| crystal | space group | case | method | remark | result | experiment |
|---|---|---|---|---|---|---|
| Sr2MnSnO6 | I4/m | -2.4% biaxial strain in the (001) plane | DD-r2SCANH | - | highest spin moment of any atom 2.853 Bohr magnetons | - |
| K2ZrH6 | P-62m | - | r2SCAN | - | average electron effective mass 1.51 m_0 | - |
| RbKCdO2 | I4mm, #107 | - | AK13 | - | average electron effective mass 1.54 m_0 | - |
| Pb3SeTe2 | Immm | - | r2SCAN | - | E_form -0.55 eV/atom | - |
| BaPtWO6 | P312, #149 | - | r2SCAN | - | softest optical mode frequency at q = 0 (negative if unstable) 81.52 1/cm; orientationally averaged electronic relative permittivity ε_r,∞ 4.716; directionally averaged long-wavelength refractive index 2.172; linear birefringence (e-ray index minus o-ray index) -0.512 | - |
| Ca2H2BrI | P4mm, #99 | - | r2SCAN | - | theoretical lowest direct band-gap energy E_dir 4.316 eV | - |
| GeSe | Pmmn, #59 | - | rVV10 | - | theoretical VBM–CBM gap 0.28 eV | GeSe (orthorhombic, Pnma): band gap = 1.1 eV (indirect) |
| SrZnO2 | Pnma, #62 | under 8 GPa pressure | PBEsol | - | softest optical mode frequency at q = 0 (negative if unstable) 39.72 1/cm | - |
| Co2HfGa | P4/mmm, #123 | +1.5% (001) biaxial strain | MACE-MPA-0 (machine-learned potential) | - | softest optical mode frequency at q = 0 (negative if unstable) 103.5 1/cm | - |
| Cu8SF6 | R-3, #148 | - | r2SCAN | doubtful: the gap is so narrow that the bands may be inverted | average electron effective mass 0.69 m_0 | - |
| γ-InSe | - | under 3 GPa pressure | r2SCAN+D3(BJ) | - | change in cell volume -8.085 % | - |
| Cd3Hg3Se2Te4 | Cm | - | r2SCAN | - | softest optical mode frequency at q = 0 (negative if unstable) 18.02 1/cm | - |
| Mg2As2O7 | C2/m, #12 | under 15 GPa pressure | LDA+U | - | mean atomic volume 10.4 Å³/atom | Mg2As2O7 (C2/m) at ambient pressure: volume = 11.77 Å³/atom (diffraction) |
| La2Ru4Si3GeN2 | Amm2 | - | LDA | doubtful: it includes the strain energy of another functional's geometry | E_form -0.87 eV/atom | - |
| AgMgSn | I4mm, #107 | at the lattice parameters of AgInSn | HSE06 | - | theoretical VBM–CBM gap 0.00 eV | - |
| Sn2Pb3Se2Te3 | R3m | - | r2SCAN | without LO-TO splitting | ω_max(Γ) 141 1/cm | - |